Computed values

With DFT-PBEsol, we obtain for AlZn₂Cu (I4/mmm) a theoretical band gap of 0.0 eV.
With WC, we obtain for the (110) surface of Mo4Rh5Zn (P4/mmm) (7.7 Å film) (remark: doubtful: it includes the strain energy of another functional's geometry) a surface energy of 3.1 J/m².
Calculations on Pt₂Se₃Te (P2/m) with r²SCAN+rVV10 yield a volume of 22 Å³ per atom.
Calculations on β-YbLaS₃ with DFT (r2SCAN) yield a lattice constant c of 9.550 Å and a density of 5.719 g/cm³. Experimentally, YbLaS3 (Cmcm) has a = 3.924, b = 12.632, c = 9.514 Å (on the paper's own axes). Experimentally, YbLaS3 (α, YScS3 type, Pna21) has a density of 5.57 g/cm³ (single crystal, X-ray).